Calculated properties

K4CuCl5 (No. 160) by HSE06 hybrid DFT => volume 38 Å³/atom
OCl2 (No. 141), at 0.5 GPa by PET-OMAD-S+D3(BJ) (machine-learned potential) => volume 19 Å³/atom
CdZn4S2Se3 (No. 160), +1.2% biaxial strain in the (0001) plane by DFT (PBEsol) => volume 23 Å³/atom
Cd6SnS3Se4 (No. 8), +1% biaxial strain in the (001) plane by DFT (PBEsol) => volume 22 Å³/atom
Y2Ga2Ge2N (No. 139), at 7.5 GPa by PET-OMat-S (machine-learned potential) => volume 18 Å³/atom
Pb5SnS5Se (No. 156) by MACE-MPA-0 (machine-learned potential) => volume 27 Å³/atom
CaCr2In4 (I4/mmm) by r2SCAN meta-GGA (remark: not the ground state) => volume 22 Å³/atom
silver indium ditelluride (AgInTe2) (No. 156) by r2SCAN meta-GGA => volume 34 Å³/atom; vs measured: AgInTe2 (I-42d): volume 33.02 Å³/atom (diffraction)
NaBiSn2O6 (No. 35) by DFT (PBEsol) => volume 13 Å³/atom
BaAgCuBi2 (No. 129) by HSE06 hybrid DFT => volume 27 Å³/atom
HfWS2Te2 (P3m1) by r2SCAN+rVV10 => volume 24 Å³/atom
PtAu4Ag4 (No. 139) by EAM (force field) => volume 16 Å³/atom